Within PET-OMat-S (machine-learned potential), orthorhombic intermetallic RhAg3 [Cmmm, #65] is found to have an E_form of 0.17 eV atom⁻¹.
Within MACE-MPA-0 (machine-learned potential), SrPbSiGeO6 [Pmmm] is found to have an E_form of -2.14 eV atom⁻¹.
Within DFT-PBE, rhombohedral rubidium potassium tin oxide RbKSn2O3 [R-3m, #166] is found to have an E_form of -1.44 eV atom⁻¹.
triclinic hafnium titanium zirconium oxide HfTiZr2O8 [P1, #1] was studied in SevenNet-l3i5 (machine-learned potential), where its E_form equals -3.30 eV atom⁻¹.
monoclinic Al3GaB2As5P [Cm, #8] was studied in PET-OMat-S (machine-learned potential), where its E_form equals -0.16 eV atom⁻¹.
Within DFT-r2SCAN, monoclinic titanium niobium chromium carbide TiNb5Cr2C4 [Pm, #6] (remark: doubtful: it includes the strain energy of another functional's geometry) is found to have an E_form of -0.44 eV atom⁻¹.
Within MACE-MPA-0 (machine-learned potential), HfSn2SiO8 [Pmmm] is found to have an E_form of -2.38 eV atom⁻¹.
A sheet of HfVS4 [P2/m] (1 layer) was studied in PBE+D3(BJ), where its E_form equals -1.15 eV atom⁻¹.
Within DFT-PBEsol, Ti2VC3 [Immm] is found to have an E_form of -0.79 eV atom⁻¹.
Within DFT-PBE, monoclinic intermetallic Ni3Au2Ag3Sn4 [P2/m, #10] is found to have an E_form of -0.04 eV atom⁻¹.
Within DFT-r2SCAN, rhombohedral indium aluminum oxide InAl3O6 [R3, #146] (remark: doubtful: it includes the strain energy of another functional's geometry) is found to have an E_form of -2.93 eV atom⁻¹.
rhombohedral titanium indium oxide Ti3InO6 [R3, #146] was studied in revPBE (remark: doubtful: it includes the strain energy of another functional's geometry), where its E_form equals -2.34 eV atom⁻¹.
TaWTi6C8 [P2/m] was studied in DFT (LDA) (remark: doubtful: it includes the strain energy of another functional's geometry), where its E_form equals -0.81 eV atom⁻¹.
tetragonal strontium titanium niobium oxide Sr2TiNbO6 [P4/mmm, #123] was studied in DFT (LDA) (remark: doubtful: it includes the strain energy of another functional's geometry), where its E_form equals -3.38 eV atom⁻¹.
roquesite (InCuS2) was studied in DFT-r2SCAN, where its E_form equals -0.65 eV atom⁻¹. In the lab, it shows a formation enthalpy of -222 kJ/mol (give or take 0.034, from 902 to 1,110 K, by Knudsen-cell mass spectrometry).
trigonal intermetallic LaY [P3m1, #156] was studied in vdW-DF2 (remark: doubtful: it includes the strain energy of another functional's geometry), where its E_form equals 0.03 eV atom⁻¹.